Calculated properties

Formula  Symmetry  Theory  Bulk elastic modulus [GPa]  experiment
TlBiPo2  R-3m, no. 166  r2SCAN+rVV10  34  -
La2Zn4AlSi3  P-4m2, no. 115  r2SCAN  85  -
Zr2NiSi2  C2/m, no. 12  r2SCAN  164  -
CaCrO4  Cmcm  r2SCAN  63  CaCrO4 (I41/amd): bulk modulus = 103.7 GPa (powder, energy-dispersive X-ray diffraction in a diamond anvil cell)
C6H8CoO4  C2/c, no. 15  r2SCAN+rVV10  36  -
CuIn3As2Se2  P-4m2  r2SCAN+rVV10  62  -
hP12-WB2  -  r2SCAN  337  bulk modulus = 349 GPa (powder, ultrasonic)
BaTiO3  P2_1/m, no. 11  r2SCAN  56  BaTiO3 (P4mm): bulk modulus = 174 GPa